Computed values

formula & space group & case & method & result & expt. \\
\hline
chalcopyrite GaAlP$_{2}$ & - & - & r2SCAN & bulk modulus K 89 GPa & - \\
SmFeC$_{2}$ & No. 38 & - & r2SCAN & ρ 7.30 g/cm3; energy above the convex hull of competing phases 5 meV atom⁻¹; D(E$_{F}$) 0.02 per eV per atom & - \\
Ti$_{2}$Nb$_{3}$Ga$_{3}$ & No. 193 & - & r2SCAN & volume per atom 16.5 Å^3/atom & - \\
SrSn(PO4)2 & C2/c & - & HSE06 & enthalpy of formation -2.47 eV atom⁻¹ & - \\
monoclinic lithium zirconate & - & - & HSE06 & calculated band-gap energy 5.52 eV & smallest direct gap 5.5 eV (powder, UV-vis diffuse reflectance) \\
Ni$_{6}$Ag$_{3}$Cd$_{2}$In$_{13}$ & No. 156 & - & r2SCAN & shear modulus 35 GPa; E-modulus 92 GPa & - \\
Cs$_{2}$C$_{2}$O$_{4}$ (cesium oxalate) & No. 55 & - & r²SCAN+rVV10 & bulk modulus K 32 GPa & - \\
CsSc$_{2}$ThTe$_{2}$ & No. 99 & - & r2SCAN & largest site-resolved magnetic moment 0.63 μB; net magnetization 0.00 T; modulus of the electron spin polarization P(E$_{F}$) 0.00 %; energy of the lowest non-ferromagnetic order relative to the ferromagnetic state -66 meV per magnetic atom & - \\
Bi$_{3}$CuO$_{5}$(001) surface & No. 11 & - & r²SCAN+U+rVV10 & ionization potential 4.49 eV & - \\
NiAs-type nickel antimonide & - & temperature: 1300, phases: crystal & r2SCAN & volume of the crystal at 1300 K from ab initio molecular dynamics 18.19 Å^3/atom & - \\
Cs$_{2}$LiAlAsP & No. 64 & - & HSE06 & calculated minimum direct band gap 2.05 eV; calculated electronic band gap E$_{g}$ with SOC included 1.99 eV & - \\
NiPtZn$_{3}$Si & No. 216 & - & r2SCAN & enthalpy of formation -0.37 eV atom⁻¹ & - \\